DFT results

NbWMo [No. 12] (at 16 GPa) was studied in r2SCAN meta-GGA, where its largest Mo–ligand distance in the first coordination shell equals 2.734 Å and its change in cell volume equals -5.460 %. Within GGA-PBEsol, Cd5Li4 [No. 139] (remark: doubtful) is found to have a density of states within about 0.2 eV of the Fermi energy of 0.291 states/eV per atom. Within v2-sregTM, U2Ni3Al [No. 194] (uniaxial strain ε = +2.4% along [11-20]) is found to have a density of states within about 0.4 eV of the Fermi energy of 1.350 states/eV per atom, a spin polarization ratio near the Fermi energy of 15.82 % and a maximum local spin moment of 1.394 μ_B. Within DD-r²SCANH, CsBiSSe [No. 160] (biaxially strained by -0.8% in the (0001) plane) is found to have a computed E_g^dir of 2.538 eV. Within HSE06+D3, NbSeSH [No. 160] (uniaxial strain ε = -1.5% along [11-20]) is found to have a computed E_g^dir of 2.802 eV, a hole conductivity effective mass (directional harmonic mean) of 0.704 m_e, an E(ε) − E(0) of 2.525 meV per atom and an axial stress under uniaxial loading (tensile positive) of -3.376 GPa. Al2Hf2O7 [No. 12] was studied in GGA-PBEsol, where its conduction-band effective mass equals 0.51 m_e. SrCu2AsF8 [No. 2] was studied in TM, where its total magnetic moment per atom equals 0.08 μB per atom. Within HSE12s, LaCuSb2O7Cl [No. 123] is found to have a maximum local spin moment of 0.848 μ_B. TaGe2 [P6222] was studied in MS1, where its average volume per atom equals 15.7 Å^3/atom. Experimentally, TaGe2 (P6222) has a volume of 15.79 Å³/atom (diffraction). BaSrGeS4 [No. 11] (uniaxial strain ε = -2.4% along [100]) was studied in HSE06 hybrid DFT, where its largest S–ligand distance in the first coordination shell equals 2.204 Å and its ⟨ε_⊥⟩ equals 0.669 %. Ag8Pb [No. 139] was studied in GGA-PBEsol, where its minimum optical phonon frequency ω_min at the Γ point (imaginary modes negative) equals 67.59 cm^-1. Within BEEF-vdW, MoWCoNi2Si4 [No. 5] (at 16 GPa) is found to have a computed E_gap of 0.00 eV. Within HSE06+D3, Ar [No. 225] (at 4 GPa) (remark: doubtful) is found to have a hole conductivity effective mass (directional harmonic mean) of 1.643 m_e. Ti3Co4 [No. 139] was studied in BEEF-vdW, where its ΔH_f equals -0.18 eV/atom. TaSeS [No. 160] (R3m atomic arrangement with 15% mixed pairs) was studied in r²SCAN+D3(BJ), where its ΔH_f equals -1.08 eV/atom. Within HSE06 hybrid DFT, LaCuPb [No. 186] (biaxially strained by -0.75% in the (10-10) plane) is found to have a computed E_gap of 0.00 eV. Pd2Te3 [No. 166] was studied in rev-vdW-DF2 (remark: doubtful), where its density of states within about 0.2 eV of the Fermi energy equals 0.416 states/eV per atom. Within SCAN+rVV10, α-CaF2 (biaxially strained by -3% in the (110) plane) is found to have a hole conductivity effective mass (directional harmonic mean) of 1.842 m_e, an E(ε) − E(0) of 13.06 meV per atom and a mean biaxial stress (tension positive) of -5.504 GPa. HfTiNi2Ge4 [No. 99] was studied in r2SCAN meta-GGA, where its average volume per atom equals 15.1 Å^3/atom. Pt2Ni3Pb4 [No. 156] was studied in r²SCAN+SOC, where its density of states within about 0.2 eV of the Fermi energy equals 0.515 states/eV per atom. anti-CdCl2-type Cs2O [R-3m] (+3% biaxial strain in the (0001) plane) was studied in PET-OMat-S (machine-learned potential), where its minimum optical phonon frequency ω_min at the Γ point (imaginary modes negative) equals 50.80 cm^-1. Within DD-r²SCANH, C10H10O4S2 [No. 2] (at 8 GPa) is found to have a computed E_gap of 4.43 eV. Within LAK, Mg2PbSe2Te [Cmc21] (on the lattice of Mg2CdSe2Te) is found to have a conduction-band effective mass of 0.61 m_e. NiAs-type TiSe [P63/mmc] (at 3 GPa) was studied in rSCAN, where its density of states within about 0.2 eV of the Fermi energy equals 0.572 states/eV per atom and its mean Fermi velocity ⟨v_F⟩ equals 2.472 10⁵ m/s. Within DFT-LDA, HgGeSe [Pmn21] is found to have a ΔH_f of -0.09 eV/atom. Ta8Sb [I4/mmm] was studied in PET-OMat-S (machine-learned potential) (remark: without LO-TO splitting), where its ω_max(Γ) equals 167 cm^-1. Within rev-vdW-DF2, Sn4S2OSe3Te2 [No. 6] (biaxially strained by +1.6% in the (001) plane) is found to have a density of states within about 0.4 eV of the Fermi energy of 0.296 states/eV per atom, an E(ε) − E(0) of 4.147 meV per atom and a mean biaxial stress (tension positive) of 1.576 GPa. TaZn3 [No. 187] was studied in HSE06 hybrid DFT, where its density of states within about 0.2 eV of the Fermi energy equals 0.405 states/eV per atom, its mean Fermi velocity ⟨v_F⟩ equals 5.929 10⁵ m/s, its G_VRH equals 51.77 GPa, its VRH-averaged elastic modulus E equals 134.1 GPa, its single-crystal elastic constant C11 equals 164.3 GPa and its single-crystal elastic constant C12 equals 98.01 GPa. Within HSE06 hybrid DFT, CrSn2 [No. 180] (biaxially strained by -0.75% in the (0001) plane) is found to have a density of states within about 0.2 eV of the Fermi energy of 0.413 states/eV per atom, a spin polarization ratio near the Fermi energy of -14.11 % and a maximum local spin moment of 3.700 μ_B. Within HSE06 hybrid DFT, Cr7Ge [No. 200] ((111)-plane biaxial strain: +2%, cell clamped out of plane) is found to have a computed E_gap of 0.00 eV. Sc5GeTe4 [No. 87] (under +3% shear between [100] and [001]) was studied in r2SCAN meta-GGA, where its density of states within about 0.2 eV of the Fermi energy equals 0.613 states/eV per atom, its E(ε) − E(0) equals 2.064 meV per atom and its τ_shear equals 0.881 GPa. Within GFN1-xTB (tight binding), SnSi6C3 [R3m] is found to have a computed E_gap of 0.00 eV.